DFT results

We ran PBE on RuO2 (#205) and found that its volume is 9.7 Å³ per atom. When RuO2 (P42/mnm) is measured, the volume is 10.46 Å³/atom (diffraction).

When cubic Laves phase HfV2 is calculated with revPBE, the volume is 16.6 Å³ per atom. In the lab, HfV2 (Fd-3m) shows a volume of 16.87 Å³/atom (diffraction).

When ilmenite NiTiO3 is calculated with vdW-DF3-opt2, the volume is 10.0 Å³ per atom. Experiment gives it a volume of 10.11 Å³/atom (diffraction).

We ran HSE06 on Tl4PbTe3 (#140) and found that its volume is 33.2 Å³ per atom. In the lab, Tl4PbTe3 (I4/mcm) shows a volume of 31.96 Å³/atom (diffraction).